PBEsol run on In2B2N3P (P3m1, No. 156) finished: volume = 12 A^3/atom
PET-OMAD-S (machine-learned potential) run on ordered Ga0.25Al0.75As (Pm, No. 6) finished: volume = 23 A^3/atom
MACE-MPA-0 (machine-learned potential) run on CrReS6 (P4/m, No. 83) finished: volume = 20 A^3/atom
PET-OMAD-S+D3(BJ) (machine-learned potential) run on WMoS3Se (P3m1), +0.8% biaxial strain in the (0001) plane finished: volume = 17 A^3/atom
PET-OMat-S (machine-learned potential) run on V3Mn3Sn2 (P-6m2, No. 187), ε_biax = -0.8% in the (0001) plane finished: volume = 14 A^3/atom
MACE-MPA-0+D3(BJ) (machine-learned potential) run on Cd3S2Se (C2, No. 5) (remark: doubtful) finished: volume = 21 A^3/atom
PET-MAD-S 1.6 (machine-learned potential) run on Zr2CN (P4/mmm, No. 123) finished: volume = 13 A^3/atom
revPBE run on cubic BaZrO3 (Pm-3m, No. 221) finished: volume = 15 A^3/atom [lab value: volume 14.73 Å³/atom (diffraction)]
PBE run on Sc2InN3 (Immm, No. 71) finished: volume = 12 A^3/atom
PBE run on Hg3Zn5Se8 (Pm) finished: volume = 26 A^3/atom
MACE-MPA-0 (machine-learned potential) run on TiO (P-6m2) finished: volume = 10 A^3/atom [lab value: TiO (Fm-3m): volume 9.11 Å³/atom (diffraction)]
SevenNet-l3i5 (machine-learned potential) run on MnCoP (P-62m, No. 189) finished: volume = 11 A^3/atom [lab value: MnCoP (Pnma): volume 11.64 Å³/atom (diffraction)]
PET-OMat-S (machine-learned potential) run on Mg3CuO4 (Pm-3m, No. 221), ε_biax = +0.5% in the (001) plane finished: volume = 10 A^3/atom
PET-MAD-S 1.6 (machine-learned potential) run on AgS (F-43m, No. 216) finished: volume = 23 A^3/atom
LDA run on ordered Cd0.75Zn0.25S (P3m1, No. 156) finished: volume = 22 A^3/atom
optB88-vdW run on bcc In finished: volume = 28 A^3/atom [lab value: In (I4/mmm): volume 26.02 Å³/atom (diffraction)]
PBEsol run on NaHgP (P6_3mc, No. 186) finished: volume = 25 A^3/atom
PBEsol run on LuYOsCu (F-43m, No. 216) finished: volume = 19 A^3/atom
PW91 run on HfWO5 (I4mm), at 3 GPa finished: volume = 19 A^3/atom
PBEsol run on zinc-blende SiGe (F-43m), +1.6% biaxial strain in the (110) plane finished: volume = 22 A^3/atom
SevenNet-0 (machine-learned potential) run on Cd2TiGeO6 (R3, No. 146), ε_biax = +2% in the (0001) plane finished: volume = 12 A^3/atom
PBEsol run on SnSi2O6 (C222), at 3 GPa finished: volume = 16 A^3/atom
PET-OMat-S (machine-learned potential) run on ScGa4Al3N8 (Pm, No. 6), uniaxial strain ∥ [100]: -3% finished: volume = 12 A^3/atom
LDA run on antifluorite K2Se finished: volume = 34 A^3/atom [lab value: volume 37.69 Å³/atom (diffraction)]